First-principles data

crystal; symmetry; observed; theory; cell volume per atom [Å³ per atom]
SiF4; I-43m; volume = 15.83 Å³/atom (diffraction); PBE+D3; 16.9
monoclinic CuCoF6; No. 12; -; r2SCAN+U; 11.9
rhombohedral Ce2Mg14Hg3; No. 166; -; DFT-PBE; 23.4
monoclinic AgBi3S5; No. 12; volume = 24.56 Å³/atom (293 K, diffraction); DFT-r2SCAN; 25.0
monoclinic AuSnF8; No. 12; -; DFT-r2SCAN; 13.8
Na6AuTe2F; Fm-3m; -; DFT-PBE; 25.6
orthorhombic CaNb3O6; No. 71; -; DFT-PBEsol; 12.0
NaLi2GaP2; I-42d; -; HSEsol; 17.8
WMoO6; P3; -; DFT-r2SCAN; 14.9
monoclinic LaN2; No. 15; -; DFT-PBE; 14.8
HfTa4C4N; I4/m; -; DFT-r2SCAN; 11.3
tetragonal NbVCo2Sb2; No. 122; -; DFT-PBE; 17.3
tetragonal PbHgF8; No. 127; -; DFT-r2SCAN; 14.8
monoclinic Li3ZnAlS4; No. 4; -; r2SCANh; 18.5
KZnP; P63/mmc; volume = 24.48 Å³/atom (diffraction); DFT-PBE; 24.9
rhombohedral Mo3Se4; No. 148; volume = 21.06 Å³/atom (diffraction); DFT-r2SCAN; 22.2
Ni6BeSi2; P-62m; -; DFT-PBE; 10.5
cubic SnReF6; No. 225; -; DFT-r2SCAN; 20.4
orthorhombic RbCrCl3; No. 74; -; r2SCAN+U+rVV10; 30.4
triclinic PNH3Br3; No. 2; -; r2SCAN+D4; 20.3
CsCl-type LaHg; -; volume = 28.85 Å³/atom (diffraction); DFT-PBE; 30.0
orthorhombic Sc5NiSi2; No. 63; -; DFT-PBE; 19.4
spinel CdGa2O4; Fd-3m; -; r2SCAN+rVV10; 11.3
tetragonal Ta3Ru2Ir5Cu10; No. 123; -; DFT-PBE; 13.7